Calculated properties

According to DFT-LDA, monoclinic IrCoGeSi (space group P2_1) (+1.5% [100] uniaxial strain) (remark: doubtful) has a density of states within about 0.2 eV of the Fermi level of 0.273 states/eV per atom. At the GGA-PBE level, monoclinic VWO4 (space group Pc) shows a volume of 10.2 Å³ per atom. As measured, Cs2Se (phase not stated) at ambient pressure has a density of 4.39 g/cm³ (pycnometric). According to GGA-PBE, Cs2Se (space group P63/mmc) (at 1 GPa) has a lattice constant a of 5.981 Å, a lattice constant c of 7.875 Å, a density of 4.693 g/cm³, a mean distance to the nearest neighbour of 3.615 Å, a shortest distance from Se to its first shell of neighbours of 3.453 Å and a longest distance from Se to its first shell of neighbours of 3.453 Å. In the lab, unstrained MnCr2O4 (Fd-3m) shows a band gap of 2.5 eV (single crystal, 10 K, optical conductivity onset from reflectivity). At the GGA-PBE level, tetragonal MnCr2O4 (manganese chromite) (space group I4_1md) (+3% (100) biaxial strain) shows a calculated band gap of 1.15 eV. According to rigid-ion Morse (force field), tetragonal BaCu2O2 (space group I4_1/amd) (-3% (100) biaxial strain) has an energy relative to the unstrained cell of 15.05 meV/atom and a mean in-plane stress, positive in tension of -5.378 GPa. At the DFT-LDA level, ZrSnSe4 (space group P2/m) (remark: without LO-TO splitting) shows a highest zone-center phonon frequency of 248 cm⁻¹. At the GGA-PBE level, monoclinic HfZr3O8 (space group C2/c) shows a mean electron effective mass of 0.87 electron masses. At the GGA-PBEsol level, rhombohedral La2Ag17 (space group R-3m) shows a density of states within about 0.4 eV of the Fermi level of 0.467 states/eV per atom, a shear modulus (Hill average) of 28.12 GPa, a Young's modulus (Hill average) of 77.13 GPa, an elastic constant C11 of 143.3 GPa, an elastic constant C12 of 83.46 GPa and an elastic constant C13 of 71.69 GPa. At the GGA-PBEsol level, monoclinic YGaAlN3 (space group Cm) shows a formation energy of -1.23 eV per atom. At the GGA-PBE level, HfZrGe2O8 (space group I-4) (+2% biaxial strain in the (100) plane) shows a mean electron effective mass of 0.77 electron masses. According to GGA-PBE, tetragonal AlHf2VO8 (space group I-4) (+3.6% (001) biaxial strain) has a lattice constant a of 5.085 Å, a lattice constant c of 10.19 Å, a density of 7.095 g/cm³, a mean distance to the nearest neighbour of 1.879 Å, a shortest distance from V to its first shell of neighbours of 1.769 Å and a longest distance from V to its first shell of neighbours of 1.769 Å. Experiment gives unstrained C (graphite, P63/mmc) a highest zone-centre phonon of 1588 cm⁻¹ (E2u intralayer mode, IR active, infrared reflectance). According to DFT-LDA, graphite (carbon) (space group P6_3/mmc) (+1% (0001) biaxial strain) (remark: without LO-TO splitting) has a highest zone-center phonon frequency of 1525 cm⁻¹. In the lab, PtSn4 (Ccce) shows a = 6.404, b = 11.309, c = 6.365 Å (single crystal, 100 K, single-crystal X-ray diffraction, on the paper's own axes). According to r²SCAN, orthorhombic PtSn4 (space group Ccce) (+3% [001] uniaxial strain) has a lattice constant b of 11.40 Å, a density of 9.142 g/cm³, a mean distance to the nearest neighbour of 2.803 Å, a shortest distance from Sn to its first shell of neighbours of 2.803 Å, a longest distance from Sn to its first shell of neighbours of 2.843 Å and a mean transverse strain of -0.586 %. As measured, Si (Fd-3m) has a volume of 20.02 Å³/atom (298 K, diffraction). At the optB86b-vdW level, diamond cubic Si (space group Fd-3m) shows a volume of 20.3 Å³ per atom. In the lab, MnI2 (CdI2 type, P-3m1) shows an ordered moment of 4.6 μB (for Mn, helimagnetic phase). At the mBJ level, monoclinic MnI2 (manganese iodide) (space group C2/m) shows a hole mass (harmonic mean over directions) of 0.813 m_e and a largest spin moment on one atom of 4.438 μB. According to WC, monoclinic HfZrTi2O8 (space group Pm) (-1.5% [010] uniaxial strain) has a calculated smallest direct gap of 2.818 eV. At the Stillinger-Weber (force field) level, rhombohedral CdZn4S4Te (space group R3m) (-2% (0001) biaxial strain) shows an energy relative to the unstrained cell of 11.27 meV/atom and a mean in-plane stress, positive in tension of -4.026 GPa. At the PET-OMAD-S (machine-learned potential) level, rhombohedral CdSnPBi (space group R3m) shows a volume of 30.6 Å³ per atom. According to PBE+D3(BJ), a nanosheet of Bi2S3 (bismuth(III) sulfide) (lattice fixed to that of Bi2Se3) has an electron affinity of 5.64 eV. When Ni3Si (Pm-3m) is measured, the formation enthalpy is -149 kJ/mol (298 K). According to PET-OMat-S (machine-learned potential), cubic Ni3Si (trinickel silicide) (space group Fm-3m) has a formation energy of -0.37 eV per atom. According to rev-vdW-DF2, orthorhombic Ta2TiMoS8 (space group Pmm2) (-0.5% (010) biaxial strain) has a volume of 18.8 Å³ per atom. According to rev-vdW-DF2, WMoSSe3 (space group P3m1) (+1.5% shear strain between [1-100] and [11-20]) (remark: doubtful) has a mean electron effective mass of 0.54 electron masses. At the PBE+D3(BJ) level, monoclinic CuSn4AuBi4 (space group C2) (+2.4% (001) biaxial strain) shows a density of states within about 0.2 eV of the Fermi level of 0.549 states/eV per atom. According to GGA-PBE, rhombohedral Li2SbNbO6 (space group R-3) (+1% [11-20] uniaxial strain) (remark: doubtful) has a hole mass (harmonic mean over directions) of 2.340 m_e.